Task: estimate the DFT (r2SCAN) result for antimony(III) oxyfluoride (SbOF) [P2_12_12_1, No. 19].
Answer: formation energy -1.88 eV per atom

Q: What does DFT (r2SCAN) give for mercury(II) metavanadate (HgV2O6) [C2/m, No. 12]?
A: The formation energy is -2.05 eV per atom.

Q: What does DFT (PBE) give for Mg3W2B10 [P6/mmm]?
A: The density is 6.58 g/cm³, the energy above competing phases is -1 meV/atom, the cohesive energy is 5.80 eV/atom and the states at Fermi level is 0.23 per eV per atom.

Task: estimate the DFT (r2SCAN) result for TiFeBe4 intermetallic [Cmmm, No. 65].
Answer: density 3.84 g/cm³, cohesive energy 4.23 eV/atom and states at Fermi level 0.37 per eV per atom

Task: estimate the DFT (r2SCAN) result for potassium tetraperoxoniobate (K3Nb(O2)4) [I-42m, No. 121].
Answer: magnetic moment 0.00 μB per atom

Q: What does DFT (PBEsol) give for Li4NdPt2 intermetallic [P4_2/mnm, No. 136] (remark: 4f moments left out)?
A: The magnetic moment is 0.00 μB per atom.

Q: What does DFT (r2SCAN) give for cadmium nickel fluoride (CdNiF6) [R-3, No. 148]?
A: The formation energy is -2.02 eV per atom.

Task: estimate the r²SCAN+U result for Fe2O(AsO4) [C2/c, No. 15].
Answer: calculated band gap 0.91 eV

Q: What does an independent-particle absorption spectrum (r²SCAN, shifted to HSE06's gap) give for lithium thorium nitride (Li2ThN2) [P-3m1, No. 164] (gap: HSE06, wavelength: 589, thickness: 500)?
A: The Abbe number is 15.0.

In experiments on Cd0.5Ca0.5O (alloy, Fm-3m), the optical gap is 2.83 eV.
Q: What does r²SCANh give for CaCdO2 [P63/mmc]?
A: The calculated band gap is 3.22 eV.

Task: estimate the DFT (PBE) result for chromium ruthenium oxide (Cr2RuO6) [P4_2/mnm, No. 136].
Answer: magnetic moment 0.22 μB per atom

When K2SeO3 (phase not stated) is measured, the formation enthalpy is -979.5 kJ/mol (298 K).
Task: estimate the DFT (PBE) result for K2SeO3 [P6_3, No. 173].
Answer: formation energy -1.47 eV per atom